Measurements on unstrained CrB2 (P6/mmm) find a band gap of 0 eV (a metal, no gap). LAK predicts that AlB2-type CrB2 (P6/mmm) (+1.5% shear deformation between [1-100] and [11-20]) has a computed E_gap of 0.00 eV.